r²SCAN predicts that TcLi2O3 (space group C2/m, No. 12) has a theoretical minimum direct band gap of 1.53 eV.
GGA-PBE predicts that Co2ZrSi5 (space group Cmmm, No. 65) has a maximum local magnetic moment of 0.50 μ_B, a volume magnetization μ0M of 0.05 T, a magnitude of the spin polarization at the Fermi level of 26 % and an energy of the lowest non-ferromagnetic order relative to the ferromagnetic state of 0.0 meV per magnetic atom.
r²SCAN+rVV10 gives Rh3Mn4Te4 (space group P-43m, No. 215) a maximum local magnetic moment of 4.13 μ_B, a volume magnetization μ0M of 0.90 T, a magnitude of the spin polarization at the Fermi level of 81 % and an energy of the lowest non-ferromagnetic order relative to the ferromagnetic state of 35 meV per magnetic atom.
r²SCANh gives thallium niobate (TlNbO3) (space group P4mm, No. 99) a theoretical electronic band gap of 2.66 eV.
r²SCAN+rVV10 gives Cr3Si11O16Se9 (space group P-3m1, No. 164) a maximum local magnetic moment of 2.89 μ_B, a volume magnetization μ0M of 0.00 T and an energy of the lowest non-ferromagnetic order relative to the ferromagnetic state of -27 meV per magnetic atom.
When CrFeCoGa (F-43m) is measured, the saturation moment per atom is 0.5175 μB (cubic quaternary Heusler, LiMgPdSn type, 8 K, magnetisation isotherm). r²SCAN predicts that quaternary Heusler CrFeCoGa (space group F-43m) has a net magnetization of 0.50 μ_B/atom.
r²SCAN+rVV10 predicts that CrBeCs2Br6 (space group P21/m, No. 11) has a mass density of 3.96 g/cm3, a formation energy with respect to competing phases of 25 meV/atom and a cohesive energy (E_coh) of 3.31 eV atom⁻¹.
HSE gives Zn2SnSe4 (space group P-42m) a net magnetization of 0.00 μ_B/atom.
r²SCAN gives Mn4FeBe7 (space group P-3m1) a net magnetization of 0.00 μ_B/atom.
GGA-PBEsol predicts that Ru3Pa2Si (space group R-3m, No. 166) has a net magnetization of 0.00 μ_B/atom.
r²SCAN+rVV10 gives Bi2AuLi5 (space group I-42d, No. 122) an atomic volume of 18.6 Å^3/atom.
PBE+U predicts that VTiO3 (space group R3c, No. 161) has an atomic volume of 10.7 Å^3/atom.
a learned potential, which relaxed it where DFT didn't gives CrBa2KTe5 (space group Cmcm, No. 63) a MLIP-relaxed volume of 32.73 Å^3/atom, a ΔEf (MLIP-only relaxation) of -1.215 eV atom⁻¹ and an energy above hull after MLIP-only relaxation of 43 meV/atom.
r²SCAN predicts that Ga8SrLi3 (space group P6/mmm, No. 191) has an atomic volume of 18.7 Å^3/atom.
r²SCAN+rVV10 gives AlNaS2 (space group R-3m, No. 166) a ΔEf of -1.40 eV atom⁻¹.
r²SCAN+U predicts that Cr3KO8 (space group P-3m1, No. 164) has a net magnetization of 0.00 μ_B/atom.
HSE predicts that anti-Ruddlesden-Popper Na4OI2 has a theoretical minimum direct band gap of 3.66 eV.
DD-r²SCANH with spin-orbit coupling gives montroydite (HgO) (space group Pnma) a DD-r2SCANH minimum direct gap minus fundamental gap of 0.46 eV.
r²SCAN gives LiY3Mn3Ge2 (space group P-62m) an atomic volume of 20.4 Å^3/atom.
r²SCAN+U predicts that Co2KF6 (space group F-43m, No. 216) has a ΔEf of -2.45 eV atom⁻¹.
r²SCAN gives Ga3Sc5 (space group R-3m, No. 166) a net magnetization of 0.23 μ_B/atom.
r²SCAN predicts that Mg3B2N4 (space group P42/mcm) has an atomic volume of 14.8 Å^3/atom.
r²SCAN predicts that GeSi2O6 (space group C2/c) has an atomic volume of 12.8 Å^3/atom.
mBJ predicts that Sn5Pb4Cs4 (space group I4mm, No. 107) has a theoretical difference between the lowest direct gap and the fundamental band gap in mBJ of 0.07 eV.
r²SCAN+U gives Fe2Si2O9H4 (space group P1, No. 1) an atomic volume of 10.3 Å^3/atom.
optB86b-vdW predicts that HoO2H2Cl (space group P21/m, No. 11) (remark: 4f levels left out) has a theoretical electronic band gap of 4.66 eV.
r²SCAN+rVV10 gives europium(II) phosphate (Eu3(PO4)2) (space group R-3m, No. 166) a maximum local magnetic moment of 6.81 μ_B, a volume magnetization μ0M of 1.50 T and an energy of the lowest non-ferromagnetic order relative to the ferromagnetic state of 2 meV per magnetic atom.
r²SCAN predicts that BeNi2LiSi2 (space group P-3m1, No. 164) has a theoretical electronic band gap of 0.00 eV.
GGA-PBE gives Ni2LiCl6 (space group Fdd2, No. 43) a ΔEf of -0.84 eV atom⁻¹.
r²SCAN+rVV10 predicts that AgMgLaP2 (space group P3m1, No. 156) has a ΔEf of -1.04 eV atom⁻¹.
r²SCAN+rVV10 gives CaRbBrCl2 (space group P4mm, No. 99) a mass density of 2.84 g/cm3, a formation energy with respect to competing phases of 28 meV/atom and a cohesive energy (E_coh) of 3.91 eV atom⁻¹.
r²SCAN+D4 gives NHCl4 (space group P-1, No. 2) a net magnetization of 0.00 μ_B/atom.